DFT results

| Crystal | Symmetry | Case | Theory | Remark | Result | expt. |
|---|---|---|---|---|---|---|
| Ca2SnSiO6 | C2/m | - | WC | - | volume 11 Å³/atom | - |
| WMo$_{2}$CrN$_{4}$ | P3m1, no. 156 | carbon on the nitrogen site (site 5 of 8), 12.5% C-doped | HSE06 | doubtful: the average over energy may be far from the value at the Fermi level itself, and can even change the other way | DOS within ~0.4 eV of E$_{F}$ 0.284 states/eV per atom | - |
| PtSn2 | P21/c | (010) surface, 6.6 Å film | r2SCAN | - | computed energy band gap 0.0 eV | - |
| TaRh$_{4}$Al$_{5}$ | P4/mmm, no. 123 | - | MACE-MPA-0 (machine-learned potential) | - | volume 14 Å³/atom | - |
| SrAl$_{2}$O$_{4}$ | Ama2, no. 40 | - | optB86b-vdW | doubtful: it includes the strain energy of another functional's geometry | ΔH$_{f}$ -3.3 eV per atom | SrAl2O4 (P21): formation enthalpy = -2340.5 kJ/mol (298 K) |
| Ga4AlAsSb4 | Cm | neutral Ga vacancy (site 2 of 4), 30-atom cell | r2SCAN | - | average outward breathing displacement of the defect's nearest neighbours -0.240 Å; largest atomic shift in the host crystal 0.276 Å | - |
| Pd$_{3}$Au$_{3}$Cu$_{2}$(100) surface | Immm, no. 71 | 9.8 Å thick film | r2SCAN | - | surface energy 1.6 J m-2 | - |
| PtTe | R$\bar{3}$m, no. 166 | calcium on the platinum site, 7.14% Ca-doped | r2SCAN+rVV10 | - | lattice parameter along the a axis 4.013 Å; c-axis length 20.35 Å; doped-site bond distance d$_{avg}$, averaged over the 6 nearest neighbours 2.976 Å; change in cell volume per atom 3.062 % | - |
| V$_{12}$AuGa$_{3}$ | Pmmm, no. 47 | neutral gallium vacancy (site 2 of 2), 32 atoms per supercell | HISS | - | DOS within ~0.4 eV of E$_{F}$ 0.692 states/eV per atom | - |
| 1T-PtS$_{2}$ | - | silicon on the sulfur site, 1 of 18 replaced | DD-r2SCANH | - | computed largest spacing between adjacent energy levels near the Fermi level 0.257 eV; computed electronic gap between occupied and empty levels 0.257 eV | undoped PtS2 (P-3m1): band gap = 0.7 eV (powder, quoted from Hulliger) |
| ordered Ag$_{2}$Al$_{0.5}$Ga$_{0.5}$ | P321, no. 150 | - | WC | doubtful: it includes the strain energy of another functional's geometry | ΔH$_{mix}$ relative to Ag$_{2}$Al (P$\bar{6}$2m) and Ag$_{2}$Ga (P$\bar{6}$2m) -1.076 meV/atom | - |
| In$_{5}$GaP$_{6}$ | Cm, no. 8 | neutral indium vacancy (site 3 of 5), 36 atoms per supercell | LDA | doubtful: the result may owe much to the strain of another method's geometry | computed largest spacing between adjacent energy levels near the Fermi level 0.577 eV | - |
| Nb$_{2}$AlC MAX phase | P6$_{3}$/mmc, no. 194 | - | r2SCAN+D3(BJ)-ATM+SOC | - | DOS within ~0.4 eV of E$_{F}$ 0.340 states/eV per atom | - |
| Mg2CdZnO4 | P3m1 | P substituting for O (next to 1 Cd and 3 Zn), 1 in 16 | HSE06 | - | computed largest spacing between adjacent energy levels near the Fermi level 1.582 eV; computed electronic gap between occupied and empty levels 0.000 eV | - |
| BaV2P2 | I4/mmm | As substituting for P, 1 in 10 | r2SCAN | - | lattice parameter along the a axis 3.822 Å; c-axis length 13.62 Å; doped-site bond distance d$_{avg}$, averaged over the 4 nearest neighbours 2.485 Å; change in cell volume per atom 0.764 % | - |
| In$_{5}$GaSb$_{6}$(100) surface | C2, no. 5 | 20.5 Å thick film | TM | - | ionization energy 4.5 eV | - |